DFT results

When B1 indium arsenide is calculated with MACE-MPA-0 (machine-learned potential), the volume is 23.4 Å³ per atom. In experiments on InAs (F-43m), the volume is 27.79 Å³/atom (diffraction). We ran r2SCAN+SOC on ordered BaMg0.75Cd0.25 (Im-3m) and found that its volume is 40.9 Å³ per atom.